Cu<sub>3</sub>Co<sub>3</sub>O<sub>8</sub> [C2/m, No. 12] by r²SCAN+U → mean atomic volume 9.4 Å3/atom
Y<sub>3</sub>CuTe<sub>5</sub> [Cmcm, No. 63], (001) surface by r2SCAN → γ<sub>surf</sub> 0.39 J/m2
WBeB [Cmcm, No. 63] by r2SCAN → shear modulus G 138 GPa, Young's modulus (Y) 347 GPa
Ga2TiO2 [P2/m] by r2SCAN (remark: the magnetic order is undecided) → maximum local magnetic moment 0.32 μB, saturation magnetisation μ_0M_s 0.01 T, abs(P(E<sub>F</sub>)) 15 %, lowest energy among non-FM spin configurations, referenced to FM -3 meV per magnetic atom
Ruddlesden-Popper Sr2TiO4 [I4/mmm] by r2SCAN → mean atomic volume 13.6 Å3/atom; vs observed: volume = 13.58 Å³/atom (diffraction)
Ta<sub>5</sub>C<sub>3</sub> [P2/m, No. 10] by r2SCAN → net spin moment 0.00 Bohr magnetons per atom
Zn<sub>2</sub>Ti<sub>2</sub>O<sub>5</sub> [Cmc2<sub>1</sub>, No. 36] by r²SCAN+U → mean atomic volume 11.2 Å3/atom
InAl4As5 [C2] by r²SCAN+rVV10 → enthalpy of formation -0.56 eV atom⁻¹
BiNaFr2Br6 [#225], (110) facet by r2SCAN → ionisation energy 6.53 eV
Mn<sub>4</sub>Co<sub>4</sub>BeAl<sub>5</sub> [Cmmm, No. 65] by r2SCAN → volumetric mass density 5.91 g/cm3, E<sub>coh</sub> 4.13 eV atom⁻¹, D(E<sub>F</sub>) 0.341 per eV per atom
BaTi<sub>2</sub>Sb<sub>2</sub> [I4/mmm, No. 139] by r2SCAN → mean atomic volume 28.2 Å3/atom
CoPd<sub>5</sub>Si<sub>3</sub> [Amm2, No. 38], double counting: fixed, bands: r2scan, kelvin: 600 by r²SCAN+DMFT at 600 K with a fixed double counting → spectral weight on magnetic ions normalised to the total at the poorer edge of the DMFT energy gap, assigned 0 if there is no gap or a broad band sets it 0.00 %
SrLa<sub>2</sub>NiTe<sub>5</sub> [P2<sub>1</sub>/m, No. 11] by r2SCAN → maximum local magnetic moment 0.76 μB, saturation magnetisation μ_0M_s 0.03 T, abs(P(E<sub>F</sub>)) 13 %, lowest energy among non-FM spin configurations, referenced to FM 55 meV per magnetic atom
orthorhombic KCN [Pmmn, No. 59] by r2SCAN → bulk modulus B<sub>0</sub> 18 GPa; vs observed: KCN (NaCl type, Fm-3m): bulk modulus = 14.3 GPa
Sr<sub>3</sub>O<sub>2</sub>(SO<sub>4</sub>) [P-1, No. 2] by r2SCAN → volumetric mass density 4.26 g/cm3, ΔE vs. competing phases 43 meV atom⁻¹, E<sub>coh</sub> 5.14 eV atom⁻¹
MoAu3P2 [Pm] by r²SCAN+rVV10 → mean atomic volume 16.1 Å3/atom
LiCuMgCrO<sub>4</sub> [P2/m, No. 10] by r²SCAN+U (remark: the magnetic order is undecided) → net spin moment 0.08 Bohr magnetons per atom
BiSi2O4 [P1] by r²SCAN+rVV10 → net spin moment 0.00 Bohr magnetons per atom
Cu<sub>2</sub>(OH)<sub>3</sub>Cl [P2<sub>1</sub>/m, No. 11] by r²SCAN+rVV10 → shear modulus G 25 GPa, Young's modulus (Y) 63 GPa
KBaMn4Cu2As5 [I4mm] by r2SCAN → net spin moment 0.00 Bohr magnetons per atom
HfTiMn<sub>3</sub>SiH<sub>3</sub> [R3m, No. 160] by PBEsol → net spin moment 0.00 Bohr magnetons per atom
multilayer Ti<sub>3</sub>C<sub>2</sub> MXene, (0001) surface by r2SCAN → workfunction 4.71 eV
RhVS<sub>3</sub> [P2/m, No. 10] by r²SCAN+rVV10 → net spin moment 0.00 Bohr magnetons per atom
VO2 [Pbcn], u: 3.1, j: 0.47, bands: r2scan, kelvin: 600 by r²SCAN+DMFT on the frontier bands at 600 K with U = 3.1 eV and J = 0.47 eV, paramagnetic → band gap in the paramagnetic state (frontier-band DMFT) 0.0 eV, persistent local magnetic moment along one axis in the paramagnetic state (frontier-band DMFT) 0.7 μB; vs observed: VO2 (monoclinic M1, P21/c): optical gap = 0.6 eV (insulating phase)
CoPd<sub>5</sub>ZnS<sub>2</sub> [I-4m2, No. 119] by PBEsol → bulk modulus B<sub>0</sub> 166 GPa
Ca<sub>2</sub>Fe<sub>4</sub>Si<sub>3</sub>As [Amm2, No. 38] by r2SCAN → mean atomic volume 16.3 Å3/atom
La<sub>2</sub>Co<sub>2</sub>S<sub>5</sub> [Pnma, No. 62] by HSE06+D3 → theoretical E<sub>g</sub> 2.00 eV
K<sub>42</sub>Ag<sub>10</sub>MnTe<sub>27</sub> [C2, No. 5] by r2SCAN → enthalpy of formation -0.97 eV atom⁻¹
Ba<sub>13</sub>Se<sub>9</sub>S<sub>3</sub> [R3, No. 146] by r²SCANh → enthalpy of formation -2.33 eV atom⁻¹
CoI<sub>2</sub>O<sub>9</sub> [P-3c1, No. 165] by r²SCAN+U → theoretical E<sub>g</sub> 1.18 eV
Bi<sub>3</sub>O<sub>2</sub>S<sub>2</sub>Cl [I4mm, No. 107] by r²SCAN+rVV10 → mean atomic volume 20.9 Å3/atom
AuHfTiO5 [Cmm2] by r²SCAN+U → theoretical min. direct gap 0.41 eV